Formula & Symmetry & Case & Functional & Mean atomic volume [Å^3/atom] & measured \\
\hline
ordered InTe$_{0.25}$Se$_{0.25}$S$_{0.5}$ & P3m1, trigonal & P3m1 chemical order, 12% hetero-pairs & PBE+D3(BJ) & 29.2 & - \\
NiBNP & P-6m2 & +1.2% biaxial strain in the (0001) plane & DFT-LDA & 12.6 & - \\
MgZnO2 & P4/mmm & -1.5% uniaxial strain along [100] & GGA-PBEsol & 9.5 & - \\
open-framework Si (Si24) & Cmcm & - & SCC-DFTB (tight binding) & 22.0 & Si (Fd-3m): volume = 20.02 Å³/atom (diffraction) \\
ScGeSbTe$_4$ & I$\bar{4}$m2, tetragonal & +0.75% isotropic strain within the (001) plane & GGA-PBE & 31.4 & - \\
bcc molybdenum & - & under 20 GPa pressure & PET-MAD-S 1.6 (machine-learned potential) & 14.2 & Mo (Im-3m) at ambient pressure: volume = 15.58 Å³/atom (diffraction) \\
In$_3$P$_2$Sb & P3m1, trigonal & - & DFT-LDA & 27.6 & - \\
Ti$_2$CO & R$\bar{3}$m, rhombohedral & - & GGA-PBE & 10.1 & - \\